{"compound": "triclinic silver dimolybdate", "method": "r²SCANh", "calculated lowest direct bandgap [eV]": 3.177, "measured": "smallest direct gap 2.71 eV (diffuse reflectance)"}
{"compound": "strontium pyrotantalate", "space_group": "Cmc2_1", "method": "DFT-PBEsol", "calculated lowest direct bandgap [eV]": 2.882, "measured": "Sr2Ta2O7 (Cmcm): band gap 4.6 eV (powder)"}
{"compound": "Ba3ZnTaNbO9", "space_group": "P3m1", "system": "on the lattice of Sr3ZnTaNbO9", "method": "evGW0@r²SCAN", "calculated lowest direct bandgap [eV]": 5.342}
{"compound": "silane", "space_group": "I-43m", "system": "(111) plane strained biaxially by -2.4%, remaining dimensions unchanged", "method": "revPBE0", "calculated lowest direct bandgap [eV]": 9.160}
{"compound": "lanthanum aluminum zirconium oxide La3Al15Zr5O37", "space_group": "Cc", "method": "r²SCAN+D3(BJ)", "remark": "doubtful: the cell isn't fully relaxed", "calculated lowest direct bandgap [eV]": 4.205}
{"compound": "R-niobium pentoxide", "system": "(100) in-plane biaxial strain of +1.5%", "method": "DD-r²SCANH", "calculated lowest direct bandgap [eV]": 5.455, "measured": "unstrained Nb2O5 (orthorhombic T-phase, Pbam): band gap 3.42 eV (powder, UV-vis spectroscopy)"}
{"compound": "calcium niobium nitride Ca2NbN3", "space_group": "C2/c", "system": "(010) plane strained biaxially by -3%, remaining dimensions unchanged", "method": "DFT-PBEsol", "calculated lowest direct bandgap [eV]": 2.263}
{"compound": "Mg2GeTe4", "space_group": "I-42m", "method": "GW (G0W0@PBE)", "calculated lowest direct bandgap [eV]": 2.462}
{"compound": "C28H32ZnO9", "space_group": "C2", "method": "DD-r²SCANH", "calculated lowest direct bandgap [eV]": 5.321}
{"compound": "ordered Sn0.125Ge0.125Si0.75", "space_group": "I-4", "method": "r²SCAN-L", "calculated lowest direct bandgap [eV]": 0.801}
{"compound": "silicon monotelluride", "space_group": "Cmc2_1", "method": "GLLB-SC", "calculated lowest direct bandgap [eV]": 1.196}
{"compound": "Cl", "space_group": "P21/c", "method": "GW (G0W0@PBE)", "calculated lowest direct bandgap [eV]": 4.661}
{"compound": "C8H8Br4", "space_group": "P2_1/c", "system": "at 2 GPa", "method": "HSE06+D3(BJ)", "calculated lowest direct bandgap [eV]": 4.550, "hole eff. mass (directional harmonic avg.) [mₑ]": 1.252}
{"compound": "LiNaSO4", "space_group": "I-4", "method": "hybrid DFT (HSE06)", "calculated lowest direct bandgap [eV]": 7.527}
{"compound": "Cd2GeSe4", "space_group": "I-4", "method": "LAK", "calculated lowest direct bandgap [eV]": 1.743}
{"compound": "Cs2TiF2I4", "space_group": "C2/m", "system": "lattice parameters set to Cs2TiF2Br4 values", "method": "DFT (LDA)", "calculated lowest direct bandgap [eV]": 0.235}
{"compound": "H3CdSI3", "space_group": "P1", "method": "rev-vdW-DF2", "calculated lowest direct bandgap [eV]": 2.032}
{"compound": "ordered Mg0.75Zn0.25Se0.75Te0.25", "space_group": "Pmm2", "method": "hybrid DFT (HSE06)", "calculated lowest direct bandgap [eV]": 2.611}
{"compound": "Pb4Sb6S13", "space_group": "P1", "system": "at 1 GPa", "method": "hybrid DFT (HSE06)", "calculated lowest direct bandgap [eV]": 1.517}
{"compound": "KInP2S7", "space_group": "C2", "system": "at 0.5 GPa", "method": "GW (G0W0@r²SCAN)", "calculated lowest direct bandgap [eV]": 3.760}
{"compound": "cesium strontium zinc sulfide Cs2SrZn2S4", "space_group": "C2/m", "method": "RS-DDH", "calculated lowest direct bandgap [eV]": 4.035}
{"compound": "C16H11IS", "space_group": "P1", "method": "HSE06+D3", "calculated lowest direct bandgap [eV]": 2.347}
{"compound": "chalcopyrite silver gallium sulfide", "space_group": "I-42d", "system": "(100) in-plane biaxial strain of +0.8%", "method": "hybrid DFT (HSE06)", "calculated lowest direct bandgap [eV]": 2.251, "hole eff. mass (directional harmonic avg.) [mₑ]": 0.564, "strain-induced change in total energy [meV per atom]": 0.501, "average in-plane stress (σxx + σyy)/2 (tensile > 0) [GPa]": 0.530, "measured": "unstrained AgGaS2 (I-42d): band gap 2.7 eV (300 K, thermal gap)"}
{"compound": "mercury telluride", "space_group": "Pnma", "method": "r²SCAN+D3(BJ)", "calculated lowest direct bandgap [eV]": 0.714, "measured": "HgTe (F-43m): band gap 0 eV (a semimetal, at an unstated temperature)"}